{"formula": "fluorite-type SnO2", "xc": "SevenNet-l3i5 (machine-learned potential)", "volume per atom [Å³ per atom]": 11.3, "experiment": "SnO2 (P42/mnm): volume = 11.91 Å³/atom (diffraction)"}
{"formula": "InCd2NaSe2S2", "sg": "No. 42", "xc": "r2SCAN+D4", "electron band mass [m0]": 0.18}
{"formula": "BaPdZn2", "sg": "R-3m", "case": "+3.6% biaxial strain in the (0001) plane, other dimensions held", "xc": "HSE12s+SOC", "calculated band gap [eV]": 0.00}
{"formula": "CdZr3C", "sg": "No. 221", "xc": "PBEsol", "formation enthalpy [eV per atom]": -0.50}
{"formula": "SnGe", "sg": "C2/m", "case": "at 4 GPa", "xc": "HSE06", "calculated smallest valence-to-conduction band gap at the same k-point [eV]": 0.421}
{"formula": "PdRhMg4", "sg": "No. 123", "xc": "PET-OMAD-S (machine-learned potential)", "elastic stiffness constant C44 [GPa]": 57.07, "Voigt-Reuss-Hill Poisson ratio ν_VRH": 0.262, "longitudinal acoustic velocity (polycrystalline average) [km s⁻¹]": 4.843, "polycrystalline shear wave velocity [km s⁻¹]": 2.749, "elastic-constant Debye temperature T_D [K]": 353.1}
{"formula": "BaLi4P2", "sg": "No. 166", "xc": "PET-OMAD-S (machine-learned potential)", "compression modulus [GPa]": 40}
{"formula": "Al2GaAs3", "sg": "No. 119", "case": "under 2 GPa", "xc": "GLLB-SC", "calculated smallest valence-to-conduction band gap at the same k-point [eV]": 2.349}
{"formula": "Al4HgSb4S", "sg": "No. 160", "xc": "PBEsol", "volume per atom [Å³ per atom]": 28.4}
{"formula": "Cu3Co3La3CaLi2", "sg": "No. 5", "xc": "PBEsol", "volume per atom [Å³ per atom]": 19.4}
{"formula": "AlRu3", "sg": "No. 225", "xc": "r2SCAN", "net spin moment [μB/atom]": 0.64}
{"formula": "NbGe2", "sg": "No. 139", "xc": "BEEF-vdW", "near-Fermi-level density of states (DOS, window half-width ≈ 0.2 eV) [states/eV per atom]": 0.324, "Fermi-surface average of v_F [10⁵ m/s]": 6.703}
{"formula": "Cr3Si-type RhNb3", "case": "(111) plane strained biaxially by +2%, remaining dimensions unchanged", "xc": "MACE-MPA-0 (machine-learned potential)", "remark": "without LO-TO splitting", "highest Γ-point phonon frequency [cm^-1]": 224}
{"formula": "Ag2Cu3Sr", "sg": "No. 191", "xc": "vdW-DF-cx", "formation enthalpy [eV per atom]": -0.06}
{"formula": "NiAlGe", "sg": "F-43m", "case": "+0.8% uniaxial strain along [110]", "xc": "r2SCAN+SOC", "volume per atom [Å³ per atom]": 14.6}
{"formula": "WLi2OF5", "sg": "No. 8", "xc": "vdW-DF2", "near-Fermi-level density of states (DOS, window half-width ≈ 0.2 eV) [states/eV per atom]": 0.585}